DFT results

Compound, Space group, System, Method, Remark, Theoretical band gap E_g [eV], experimental value
BaLa₂In₂Se₇, "Pbam, No. 55", structure from r2SCAN with the rVV10 vdW correction, G0W0 from r²SCAN, -, 1.88, -
BaSnS2, P21/c, on the r2SCAN+rVV10 structure, "G0W0 from r²SCAN, plus r²SCAN's shift by spin-orbit coupling", -, 2.78, band gap = 2.4 eV (monoclinic)
rock-salt calcium monoselenide, "Fm-3m, No. 225", structure from r2SCAN with the rVV10 vdW correction, B3LYP, -, 3.45, "band gap = 3.85 eV (NaCl type, single crystal, 2 K, indirect, X conduction band to Gamma valence band)"
half-Heusler lithium zinc phosphide, -, -, r²SCAN, -, 1.58, band gap = 2.04 eV (optical measurement at room temperature)
Cd₄As₂I₃, "Pa-3, No. 205", -, "HSE06, corrected for spin-orbit coupling", -, 2.02, -
demicheleite-(Cl) (BiSCl), Pnma, -, B3LYP, it relaxed far from the starting structure, 3.00, band gap = 1.9 eV (powder)
monoclinic lanthanum orthovanadate, -, structure relaxed at the r²SCAN level, HSE06 with spin-orbit coupling, -, 5.15, "optical gap = 3.4 eV (roughly, from a Tauc plot that assumes an indirect gap, at room temperature, by diffuse reflectance, on a polycrystal)"
Cs₂AgVS₄, "Fddd, No. 70", -, HSE06+D3, -, 2.46, -